{"compound": "CsSnCl₂Br", "space_group": "P4/mmm", "system": "+1% biaxial strain in the (001) plane", "method": "DFT-r2SCAN", "lattice parameter a [Å]": 5.625, "c-axis lattice parameter [Å]": 5.842, "mass per unit volume [g/cm³]": 3.616, "mean nearest-neighbor separation [Å]": 3.067, "minimum first-shell distance around Br [Å]": 2.921, "distance from bromine to the furthest atom in its first coordination sphere [Å]": 2.921}
{"compound": "Hf₂ZrS₂Se₄", "system": "atomically thin sheet, +1.5% uniaxial strain in its plane, at right angles to a shortest lattice vector", "method": "DFT-PBEsol", "CBM depth below vacuum [eV]": 5.1}
{"compound": "cubic SrTiO₃", "system": "at 1.5 GPa", "method": "DFT-PBEsol", "electron effective mass m* [m0]": 0.53, "experimental value": "SrTiO3 (Pm-3m): electron mass 1.5 mₑ (a cyclotron mass, at a low temperature, by quantum oscillations, on electron-doped single crystals)"}
{"compound": "NaNdS₂", "space_group": "R3̄m", "system": "-1% biaxial strain in the (0001) plane", "method": "r2SCAN0+D4", "net spin moment [μ_B/atom]": 0.8}
{"compound": "ordered Ga₀.₅In₀.₅P₀.₅Sb₀.₅", "space_group": "Pmm2", "system": "+2% biaxial strain in the (001) plane", "method": "DFT-PBE", "V/N [Å^3/atom]": 29}
{"compound": "TaWCN", "space_group": "Pmm2", "method": "DFT-PBEsol", "incompressibility [GPa]": 384}
{"compound": "wurtzite CdS", "method": "DFT-PBEsol", "calculated direct gap E_g,dir [eV]": 1.093, "experimental value": "band gap 2.42 eV (hexagonal)"}
{"compound": "4H-SiC", "system": "+2.4% uniaxial strain along [1-100], other dimensions held", "method": "DFT-PBEsol", "harmonic average of the effective mass of holes over crystal directions [m0]": 0.580, "strain energy per atom [meV per atom]": 8.313, "uniaxial stress σ (positive in tension) [GPa]": 11.34, "experimental value": "unstrained SiC (4H, P63mc): hole mass 1 m_e (density-of-states)"}
{"compound": "MgSnAs₂", "space_group": "R3m", "system": "+0.75% uniaxial strain along [11-20]", "method": "DFT-PBEsol", "strain energy per atom [meV per atom]": 0.242, "uniaxial stress σ (positive in tension) [GPa]": 0.378}
{"compound": "ordered Ge₁.₅Si₁.₅N₄", "space_group": "C2", "method": "HSE06@PBE", "calculated energy gap [eV]": 4.1}
{"compound": "EuPt4C", "space_group": "Pnma", "method": "PBE+U", "V/N [Å^3/atom]": 17}
{"compound": "CuFeSeTe", "space_group": "R3m", "method": "WC", "remark": "doubtful: it includes the strain energy of another functional's geometry", "formation energy from the elements [eV/atom]": 0.0}
{"compound": "ordered In₀.₅Ga₀.₅S₀.₂₅Se₀.₇₅", "space_group": "P3m1", "system": "-1% uniaxial strain along [11-20]", "method": "PBE+D3(BJ)", "average strain perpendicular to the loading direction [%]": 0.230}
{"compound": "ordered W₀.₅Mo₀.₅Te₂", "space_group": "P6̄m2", "method": "rev-vdW-DF2", "mass per unit volume [g/cm³]": 8.602, "mean nearest-neighbor separation [Å]": 2.734, "lattice parameter a [Å]": 3.535, "c-axis lattice parameter [Å]": 14.09, "average distance from the Te site to its 3 nearest neighbors [Å]": 2.734}
{"compound": "AgAlTe₂", "space_group": "I4̄2d", "system": "+2.25% biaxial strain in the (001) plane, other dimensions held", "method": "DFT-PBE", "electron effective mass m* [m0]": 0.10}
{"compound": "rock-salt NbC", "method": "DFT-PBEsol", "single-crystal elastic constant C44 [GPa]": 181.7, "experimental value": "C44 150 GPa (rock salt, single crystal)"}
{"compound": "La4CuCoO8", "space_group": "Cmmm", "method": "PBE+U", "lattice parameter a [Å]": 5.687, "b [Å]": 5.718, "c-axis lattice parameter [Å]": 12.64}
{"compound": "CoPtGeSi", "space_group": "Pmn2₁", "method": "MACE-MPA-0 (machine-learned potential)", "G_H [GPa]": 70.07, "modulus of elasticity (Hill average) [GPa]": 183.9, "ν_H": 0.312, "polycrystalline longitudinal sound velocity [km s⁻¹]": 4.992, "S-wave velocity of the polycrystalline material [km s⁻¹]": 2.607, "Debye temperature from elastic constants [K]": 357.9}
{"compound": "K₂PdC₂", "space_group": "P3̄m1", "method": "GW (G₀W₀@PBE)", "calculated direct gap E_g,dir [eV]": 2.098, "experimental value": "smallest direct gap 2.55 eV (powder, diffuse reflectance)"}
{"compound": "Y2Sc2InGa2N7", "space_group": "Imm2", "system": "+1% biaxial strain in the (010) plane", "method": "DFT-r2SCAN", "harmonic average of the effective mass of holes over crystal directions [m0]": 0.466, "strain energy per atom [meV per atom]": 2.809, "mean in-plane stress (negative in compression) [GPa]": 3.649}
{"compound": "ordered KTa₀.₅Nb₀.₅O₃", "space_group": "Fm3̄m", "system": "at 2.5 GPa", "method": "DFT-PBE", "calculated energy gap [eV]": 1.9, "experimental value": "KTa0.5Nb0.5O3 (alloy) at ambient pressure: band gap 3.6 eV"}
{"compound": "CoAg", "space_group": "R3̄m", "system": "at 9 GPa", "method": "DFT-PBE", "lattice parameter a [Å]": 2.668, "c-axis lattice parameter [Å]": 13.33, "mass per unit volume [g/cm³]": 10.11, "mean nearest-neighbor separation [Å]": 2.668, "minimum first-shell distance around Ag [Å]": 2.668, "distance from silver to the furthest atom in its first coordination sphere [Å]": 2.704}
{"compound": "GdNi9Ge2", "space_group": "I41/amd", "method": "PBE+U", "formation energy from the elements [eV/atom]": -0.3}
{"compound": "SnPBr", "space_group": "P3m1", "method": "r2SCAN+D3(BJ)", "V/N [Å^3/atom]": 27}